Computed values

Zr₄N₂O₅ [I4cm] | HSE06 hybrid DFT | lattice constant a: 10.17 Å | lattice constant c: 10.05 Å | density: 6.038 g/cm³ | mean distance to the nearest neighbour: 2.151 Å
Sc₂YB₂N₅ [R3m], external pressure of 1.5 GPa | r2SCAN meta-GGA | lattice constant a: 2.903 Å | lattice constant c: 44.53 Å | density: 4.147 g/cm³ | mean distance to the nearest neighbour: 1.959 Å | mean distance from the Y site to its 3 nearest neighbours: 2.237 Å
red lead [Pbam], under biaxial strain of +0.5% in the (001) plane | HSE06 hybrid DFT | lattice constant a: 7.178 Å | lattice constant b: 9.995 Å | lattice constant c: 3.434 Å | density: 9.242 g/cm³ | mean distance to the nearest neighbour: 2.205 Å | shortest distance from Pb to its first shell of neighbours: 2.146 Å; vs observed: unstrained Pb3O4 (P42/mbc): density = 9.1 g/cm³ (298 K)
Ta₆CrOsRu₄ [Immm], external pressure of 6 GPa | r2SCAN meta-GGA | lattice constant a: 4.362 Å | lattice constant b: 6.364 Å | lattice constant c: 13.15 Å | density: 15.76 g/cm³ | mean distance to the nearest neighbour: 2.670 Å | shortest distance from Ru to its first shell of neighbours: 2.678 Å
LuAgSi [P-62m] | r2SCAN meta-GGA | lattice constant a: 6.909 Å | lattice constant c: 4.119 Å | density: 9.096 g/cm³ | mean distance to the nearest neighbour: 2.727 Å | shortest distance from Ag to its first shell of neighbours: 2.633 Å | longest distance from Ag to its first shell of neighbours: 3.256 Å; vs observed: a = 6.923, c = 4.11 Å
V5Al4 [I4/mmm] | r2SCAN meta-GGA | lattice constant a: 8.671 Å | lattice constant c: 3.376 Å | density: 4.745 g/cm³ | mean distance to the nearest neighbour: 2.595 Å | shortest distance from V to its first shell of neighbours: 2.563 Å | longest distance from V to its first shell of neighbours: 2.972 Å
Ti3O [P-31c] | r2SCAN meta-GGA | lattice constant a: 5.139 Å | lattice constant c: 9.487 Å | density: 4.885 g/cm³ | mean distance to the nearest neighbour: 2.113 Å; vs observed: a = 5.141, c = 9.533 Å (298 K)
In3Al2Sb3As2 [Cm], -2% biaxial strain in the (001) plane | HSE06 hybrid DFT | lattice constant a: 14.27 Å | lattice constant b: 4.298 Å | lattice constant c: 10.72 Å | density: 5.228 g/cm³ | mean distance to the nearest neighbour: 2.569 Å | shortest distance from In to its first shell of neighbours: 2.620 Å
Zr₂N₂Te [P3̄m1], uniaxial [112̄0] strain of +1.5% | r2SCAN meta-GGA | lattice constant a: 3.696 Å | lattice constant c: 7.068 Å | density: 6.645 g/cm³ | mean distance to the nearest neighbour: 2.346 Å | shortest distance from Zr to its first shell of neighbours: 2.157 Å | longest distance from Zr to its first shell of neighbours: 2.186 Å
Ca₄TeSF₄ [Cmmm], uniaxial [010] strain of +2.4% | r2SCAN meta-GGA | lattice constant a: 5.406 Å | lattice constant b: 12.62 Å | lattice constant c: 5.408 Å | density: 3.564 g/cm³ | mean distance to the nearest neighbour: 2.520 Å | shortest distance from Ca to its first shell of neighbours: 2.337 Å
LaCuSb [P6₃/mmc] | r2SCAN meta-GGA | lattice constant a: 4.494 Å | lattice constant c: 17.05 Å | density: 7.221 g/cm³ | mean distance to the nearest neighbour: 2.848 Å
Mn₃Pt [Pm3̄m], 120° spin structure | DFT (PBEsol) | lattice constant a: 3.671 Å | density: 12.08 g/cm³ | mean distance to the nearest neighbour: 2.596 Å